Calculated properties

[BEEF-vdW] tetragonal Sc2InGaN4 [P4mm]: heat of formation = -0.79 eV atom⁻¹
[r²SCAN] tetragonal Mg5ZnO6 [P4/mmm], at 4.5 GPa: volume change = -2.425 %
[MS1] trigonal Hg4STe3 [P3m1]: heat of formation = -0.18 eV atom⁻¹
[r2SCAN+D3(BJ)] triclinic As2SnSe5 [P1] (remark: without LO-TO splitting): ω_max(Γ) = 277 cm⁻¹
[r2SCAN+D3(BJ)] monoclinic AlInGa2O6 [Cm]: average nearest-neighbor distance around In (CN = 6) = 2.157 Å, average nearest-neighbor distance around Al (CN = 6) = 1.963 Å
[OFR2] orthorhombic Sc2Ru2Al [Immm], +1.6% biaxial strain in the (001) plane, other dimensions held: mean density of states in a window of roughly ±0.2 eV centred on EF = 0.659 states/eV per atom
[GGA-PBEsol] TiIrRhSn [I-4m2]: heat of formation = -0.69 eV atom⁻¹
[HSE] MoS3 [P63]: frequency of the lowest Γ-point optical mode (negative values denote imaginary frequencies) = 53.44 cm⁻¹
[GGA-PBEsol] tetragonal Mg3BN3 [P4/mmm], -1% uniaxial strain along [001]: energy relative to the unstrained structure = 0.946 meV per atom, σ (uniaxial, tension positive) = -2.558 GPa
[DFT-LDA] ilmenite LiNbO3, +4.5% shear strain between [1-100] and [11-20]: calculated VBM–CBM gap = 3.86 eV [experimental value: unstrained LiNbO3 (trigonal, R3c): band gap = 4.0 eV]
[r²SCAN] Cs2PbSe2O8 [R-3m]: hole conductivity effective mass (directional harmonic mean) = 2.724 m₀
[r²SCAN] monoclinic SnZr3SeTe7 [Pm]: mean density of states in a window of roughly ±0.4 eV centred on EF = 0.254 states/eV per atom
[HSEsol] Pt5SnP [P4/mmm]: frequency of the lowest Γ-point optical mode (negative values denote imaginary frequencies) = 53.97 cm⁻¹
[HSE] rhombohedral MgHg3S2Se2 [R3m]: calculated VBM–CBM gap = 0.46 eV
[GGA-PBEsol] monoclinic NbV2Mo3 [C2/m]: bulk modulus B0 = 237 GPa
[rMS-RPBEl] tetragonal Mg2Y3Hf [P4/mmm]: heat of formation = 0.00 eV atom⁻¹
[EAM (force field)] Ti2CuAg3 [P-6m2], -0.75% biaxial strain in the (11-20) plane: frequency of the lowest Γ-point optical mode (negative values denote imaginary frequencies) = -39.72 cm⁻¹
[MACE-MPA-0 (machine-learned potential)] hexagonal BaSi2 [P6/mmm], +1% uniaxial strain along [11-20] (remark: without LO-TO splitting): ω_max(Γ) = 303 cm⁻¹ [experimental value: BaSi2 (orthorhombic, Pnma): highest zone-centre phonon = 486 cm⁻¹ (film, Raman microscopy)]
[HSE] rhombohedral Y3GaAlSb5 [R3m]: average electron effective mass = 0.08 m₀
[SevenNet-0 (machine-learned potential)] tetragonal Co5Al4Si [P4/mmm]: C44 = 109.2 GPa, Poisson's ratio (Hill) = 0.333, longitudinal wave velocity of the polycrystalline aggregate = 6.902 km s⁻¹, S-wave velocity of the polycrystalline material = 3.451 km s⁻¹, Debye temperature (elastic) = 512.0 K
[PET-OMat-S (machine-learned potential)] tetragonal CaYIr2 [P4/mmm] (remark: without LO-TO splitting): ω_max(Γ) = 245 cm⁻¹
[MACE-MPA-0 (machine-learned potential)] CdZn2STe2 [I-4m2], -1.5% uniaxial strain along [001]: V/N = 28.5 A^3/atom
[PET-MAD-S 1.6 (machine-learned potential)] trigonal NaLiZrF6 [P312]: bulk modulus B0 = 54 GPa
[M08-SO] rhombohedral Sc3In2Al2N7 [R-3m]: calculated smallest direct gap = 5.147 eV
[GGA-PBEsol] rhombohedral BaCaTi2O6 [R3] (remark: doubtful): average electron effective mass = 3.76 m₀
[r²SCAN] triclinic InAu2AsS4 [P1] (remark: doubtful: this method may have relaxed the cell to another structure than the given one): calculated VBM–CBM gap = 1.79 eV
[GGA-PBEsol] orthorhombic CGe3Si [Imm2]: frequency of the lowest Γ-point optical mode (negative values denote imaginary frequencies) = 64.18 cm⁻¹
[r²SCAN] RuIrNiAl3 [P4mm]: c-axis resistivity scaling figure of merit (ρ0λ) = 27.03 10⁻¹⁶ Ω m²
[GAM] trigonal NaCaLaBr6 [P3] (remark: doubtful: it includes the strain energy of another functional's geometry): heat of formation = -1.82 eV atom⁻¹
[GGA-PBEsol] Sr2CP2BrI [Cm]: frequency of the lowest Γ-point optical mode (negative values denote imaginary frequencies) = 35.40 cm⁻¹, one-third of the trace of the high-frequency dielectric tensor = 5.311, long-wavelength index of refraction (isotropic average) = 2.305
[r2SCAN+rVV10] WO2F2 [Cmcm]: V/N = 12.4 A^3/atom
[HSE] tetragonal MgSc2Ga [P4/mmm] (remark: without LO-TO splitting): ω_max(Γ) = 305 cm⁻¹